First-principles data

SeTi2 (P63/mmc) by optB86b-vdW → DOS near E_F (about ±0.2 eV) 0.647 states/eV per atom
HfSe2 (R-3m), (0001) plane strained biaxially by +3%, remaining dimensions unchanged by r2SCAN+rVV10 → calculated bandgap 1.08 eV [expt.: unstrained HfSe2 (1T): band gap 1.1 eV (indirect)]
AlSnZnZr (Pmmm) by LDA → calculated bandgap 0.00 eV
NiRbSe2 (I-4m2) by LDA → cell volume per atom 23.4 Å³ per atom
HfTaCSb (P63mc) by PBEsol → formation energy from the elements -0.63 eV per atom
PtSi2 (Fm-3m) by optB86b-vdW → cell volume per atom 16.3 Å³ per atom
AlAsGa3N3 (Pm), (001) plane strained biaxially by +2.4%, remaining dimensions unchanged by r²SCAN → frequency of the lowest Γ-point optical mode (negative values denote imaginary frequencies) 78.14 cm^-1
Mg3O4Zn (Pmm2), under 4 GPa by r²SCAN → length of lattice vector a 3.451 Å, length of lattice vector b 4.184 Å, unit-cell edge length c 5.964 Å, volumetric mass density 3.901 g/cm^3, mean nearest-neighbour (NN) spacing 1.985 Å, shortest Mg nearest-neighbour distance 1.975 Å
BeGeN2 (I-42d), under biaxial strain of +0.8% in the (001) plane by LDA → calculated bandgap 3.12 eV [expt.: unstrained BeGeN2 (Pmc21): band gap 4.9 eV (powder, diffuse reflectance)]
ILi (P-3m1) by LDA (remark: without LO-TO splitting) → ω_max(Γ) 307 cm^-1 [expt.: ILi (Fm-3m): highest zone-centre phonon 144 cm⁻¹ (film, far-infrared transmission)]
Ag2O3 (Fdd2), under biaxial strain of -3% in the (100) plane by r²SCAN → cell volume per atom 12.0 Å³ per atom [expt.: unstrained Ag2O3 (Fdd2): volume 12.36 Å³/atom (diffraction)]
AgInSnTe2Se2 (P1) by SCAN+rVV10 → formation energy from the elements -0.30 eV per atom
BPt2Zn (Imma) by r²SCAN → cell volume per atom 14.2 Å³ per atom
CuGe2MnY (I-4m2), under uniaxial strain of +1.5% in the [110] direction by r²SCAN → net magnetic moment μ 0.75 μ_B/atom
Mg6O8Si (Fm-3m) by LDA+U → harmonic average of the effective mass of holes over crystal directions 2.364 m0
Cd2Te5Zn3 (I-4m2), strained +3.6% in shear between [100] and [001] by bond-order (force field) (remark: without LO-TO splitting) → ω_max(Γ) 238 cm^-1
CdAg2Zn (C2/m) by PET-OMat-S (machine-learned potential) (remark: doubtful: it relaxed to a cell whose proportions differ from the given one's by over 8%) → ω_max(Γ) of the simulation cell 159.7 cm^-1
AgCo2Ni3 (P4/mmm), (001) plane strained biaxially by +1.5%, remaining dimensions unchanged by rVV10 → DOS near E_F (about ±0.2 eV) 1.145 states/eV per atom, spin polarisation in the vicinity of the Fermi level -73.36 %, maximum site-projected spin moment 1.739 Bohr magnetons
Cu4K4SSe3 (Imm2) by LDA (remark: doubtful: the gap is so narrow that the bands may be crossed or inverted) → calculated bandgap 0.07 eV
SeO2 (P42/mbc) by CHGNet 0.3.0+D3(BJ) (machine-learned potential) → cell volume per atom 14.6 Å³ per atom [expt.: volume 14.65 Å³/atom (173 K, diffraction)]
Mg4PbSeTe4 (I4/mmm), under 6 GPa by r²SCAN → length of lattice vector a 4.112 Å, unit-cell edge length c 28.98 Å, volumetric mass density 6.057 g/cm^3, mean nearest-neighbour (NN) spacing 2.832 Å, shortest Pb nearest-neighbour distance 2.908 Å, longest center-to-vertex distance in the Pb coordination polyhedron 3.046 Å
BaMgAl2Ga (F222) by r2SCAN+D3(BJ)-ATM → cell volume per atom 24.4 Å³ per atom
As2CoPd2Rh (P-4m2) by AM05 → DOS near E_F (about ±0.2 eV) 0.176 states/eV per atom
BaMg2S3SeSr (Pmm2) by r2SCAN+D3(BJ) → electron effective mass m* 0.47 m0